We ran PBE0 on orthorhombic LiC (Immm, #71) (under biaxial strain of +1.6% in the (001) plane, other dimensions fixed) and found that its calculated minimum direct band gap is 5.443 eV.
When cubic TiAgIrAl (F$\bar{4}$3m, #216) is calculated with LDA, the formation energy per atom is -0.5 eV atom⁻¹.
We ran EAM (force field) on AlCu (P63/mmc) (remark: doubtful: it relaxed to a cell whose proportions differ from the given one's by over 8%) and found that its stiffness matrix element C44 is 29.79 GPa, its Hill-averaged Poisson ratio is 0.355, its isotropic aggregate V$_P$ is 5.181 km/s, its speed of sound (shear waves, polycrystal) is 2.456 km/s and its Debye characteristic temperature from elastic data is 338.1 K.
We ran GGA-PBEsol on hexagonal ScAuO$_2$ (P6$_3$/mmc, #194) and found that its lowest zone-center optical phonon frequency (negative if imaginary) is 49.94 cm^-1, its Tr(κ$_L$)/3 at room temperature is 10.51 W m⁻¹ K⁻¹, its 300 K lattice thermal conductivity (LTC) transverse to the c axis is 9.362 W m⁻¹ K⁻¹, its lattice thermal conductivity in the c direction at room temperature is 12.79 W m⁻¹ K⁻¹ and its orientation-averaged phonon thermal conductivity at room temperature for isotopically pure material is 10.51 W m⁻¹ K⁻¹.
When B2 ScRu (Pm$\bar{3}$m, #221) is calculated with r²SCAN, the volume per atom is 16 Å^3/atom. In the lab, it shows a volume of 16.43 Å³/atom (diffraction).
When gamma′-TaCo$_3$ is calculated with r²SCAN, the volume per atom is 12 Å^3/atom. In experiments on TaCo3 (Pm-3m), the volume is 12.36 Å³/atom (diffraction).
When fcc Al (under an applied pressure of 15 GPa) is calculated with r²SCAN, the electron-phonon interaction constant lambda is 0.236 and the mean free path l$_e$ of conduction electrons at room temperature is 49.42 nm. Experimentally, Al (fcc, Fm-3m) at ambient pressure has an electron–phonon coupling constant of 0.42 (proximity tunnelling spectroscopy).
When cubic AlGa$_3$Sb$_4$ (P$\bar{4}$3m, #215) is calculated with HSEsol (remark: doubtful: it includes the strain energy of another functional's geometry), the ΔE$_{mix}$ vs. F$\bar{4}$3m GaSb and F$\bar{4}$3m AlSb is 1.893 meV atom⁻¹.
We ran GGA-PBE on CN<sub>2</sub>Ta<sub>2</sub>W (#156) and found that its formation energy per atom is -0.8 eV atom⁻¹.
We ran r²SCAN on hexagonal NbB$_2$ (+1% axial strain in the [11$\bar{2}$0] direction) and found that its bulk resistivity at room temperature is 10 μΩ·cm. In experiments on unstrained NbB2 (AlB2 type, P6/mmm), the resistivity is 32 μΩ cm (298 K).
We ran vdW-DF-cx on half-Heusler LiInGe and found that its volume per atom is 21 Å^3/atom.
When α-Zr$_2$N$_2$S (biaxial ε$_∥$ = +1%, (0001) plane) is calculated with PBEsol on HSE06 bands + SOC, the electron mobility averaged over all directions at room temperature is 193.2 cm²/Vs, the directionally averaged electron mobility in the plane of the applied strain at room temperature is 229.3 cm²/Vs, the cross-plane electron mobility (normal to the strained plane, 300 K) is 121.2 cm²/Vs, the orientation-averaged mobility of holes at room temperature is 190.3 cm²/Vs, the average hole drift mobility in the plane of strain at room temperature is 177.8 cm²/Vs and the p-type carrier mobility at room temperature, perpendicular to the plane of applied strain is 215.2 cm²/Vs.